Computed values

PbCdBr2I2 in C2/m, +3.38% shear strain between [010] and [001] by HSE06+D3 (remark: without LO-TO splitting) -> ω_max(Γ) 134 1/cm
TiSn in #194, constrained to the TiGe lattice by hybrid DFT (HSE06) (remark: without LO-TO splitting) -> ω_max(Γ) 374 1/cm
Li2O in Fm-3m, +4.5% uniaxial strain along [001] by PBEsol+D3(BJ) (remark: without LO-TO splitting) -> ω_max(Γ) 576 1/cm [expt.: unstrained Li2O (antifluorite, Fm-3m): highest zone-centre phonon 520 cm⁻¹ (powder, Raman spectroscopy)]
Ta₂RuAlN₂ in #129 by DFT (PBEsol) (remark: without LO-TO splitting) -> ω_max(Γ) 625 1/cm
WGe5C6 in C222 by PET-OMat-S (machine-learned potential) (remark: without LO-TO splitting) -> ω_max(Γ) 730 1/cm
Ag₂Ga₂GeO₆ in #12, pressurized to 12 GPa by DFT (PBEsol) (remark: without LO-TO splitting) -> ω_max(Γ) 651 1/cm
HfTi2S6 in R-3, on the lattice of HfZr2S6 by rVV10 (remark: doubtful: the cells may differ in a second way, such as a distortion that only some of them made, so their differences needn't come from the stated change; without LO-TO splitting) -> ω_max(Γ) 318 1/cm
Ga₃N₂As in #156, (10-10) biaxial strain, ε = -2% by DFT (PBEsol) (remark: without LO-TO splitting) -> ω_max(Γ) 643 1/cm
3R-tungsten disulfide, pressurized to 2 GPa by r²SCAN+D3(BJ) (remark: without LO-TO splitting) -> ω_max(Γ) 442 1/cm [expt.: WS2 (P63/mmc) at ambient pressure: highest zone-centre phonon 438.3 cm⁻¹ (powder, 300 K, infrared reflectance)]
SrCd4 in I4/mmm by DFT (r2SCAN) (remark: without LO-TO splitting) -> ω_max(Γ) 146 1/cm
CaAsH in P21/m, on the lattice of SrAsH by PET-OMat-S (machine-learned potential) (remark: without LO-TO splitting) -> ω_max(Γ) 1885 1/cm
Pb₄MgS₅ in #166 by DFT (r2SCAN) (remark: without LO-TO splitting) -> ω_max(Γ) 285 1/cm
Mg2CdZn3S6 in P3m1 by DFT (PBEsol) (remark: without LO-TO splitting) -> ω_max(Γ) 404 1/cm
WSi in #129, [100] axis strained uniaxially by +2% by PET-OMAD-S (machine-learned potential) (remark: without LO-TO splitting) -> ω_max(Γ) 371 1/cm
ordered Ga₀.₅Al₀.₅As₀.₇₅Sb₀.₂₅ in #38 by DFT (r2SCAN) (remark: without LO-TO splitting) -> ω_max(Γ) 360 1/cm
L12 VRh₃, uniaxial [111] strain of +1.5%, laterally clamped by DFT (PBEsol) (remark: without LO-TO splitting) -> ω_max(Γ) 237 1/cm
InGaBAlP₄ in #6 by DFT (r2SCAN) (remark: without LO-TO splitting) -> ω_max(Γ) 623 1/cm
ordered Mg₀.₄Zn₀.₆S₀.₂Se₀.₈ in #160, (10-10) biaxial strain, ε = +0.8% by PET-OMat-S (machine-learned potential) (remark: without LO-TO splitting) -> ω_max(Γ) 321 1/cm
PdCoO₂ delafossite by HISS (remark: without LO-TO splitting) -> ω_max(Γ) 791 1/cm [expt.: highest zone-centre phonon 730 cm⁻¹ (delafossite, single crystal)]
Mo₂PtNi in #25 by EAM (force field) (remark: without LO-TO splitting) -> ω_max(Γ) 200 1/cm
PbCl4 in I-42m by PBEsol+D3(BJ) (remark: without LO-TO splitting) -> ω_max(Γ) 329 1/cm
Zn6Te5S in Cm, +2% biaxial strain in the (001) plane, other dimensions held by rVV10 (remark: without LO-TO splitting) -> ω_max(Γ) 238 1/cm
Cu₂Al in #12 by PET-MAD-S 1.6 (machine-learned potential) (remark: without LO-TO splitting) -> ω_max(Γ) 335 1/cm
KSnH in #40 by PET-OMAD-S (machine-learned potential) (remark: without LO-TO splitting) -> ω_max(Γ) 1439 1/cm
MgPb₂I₆ in #12 by r²SCAN+D3(BJ) (remark: without LO-TO splitting) -> ω_max(Γ) 204 1/cm
Sn₂SiGe₃ in #8 by hybrid DFT (HSE06) (remark: without LO-TO splitting) -> ω_max(Γ) 384 1/cm
tantalum pentoxide in #65, pressurized to 3 GPa by optPBE-vdW (remark: without LO-TO splitting) -> ω_max(Γ) 857 1/cm
ordered ZnSn₀.₇₅Ge₀.₂₅N₂ in #1, pressurized to 5 GPa by hybrid DFT (HSE06) (remark: without LO-TO splitting) -> ω_max(Γ) 754 1/cm
LaGeN₂F in #63, [100] axis strained uniaxially by -2.4% by DFT (PBEsol) (remark: without LO-TO splitting) -> ω_max(Γ) 956 1/cm
chalcopyrite zinc tin nitride, pressurized to 7.5 GPa by DFT (PBEsol) (remark: without LO-TO splitting) -> ω_max(Γ) 675 1/cm
Au₂As in #225 by MACE-MPA-0 (machine-learned potential) (remark: without LO-TO splitting) -> ω_max(Γ) 77 1/cm
Hf2SiO in P63/mmc, +1.5% biaxial strain in the (0001) plane by DFT (PBEsol) (remark: without LO-TO splitting) -> ω_max(Γ) 449 1/cm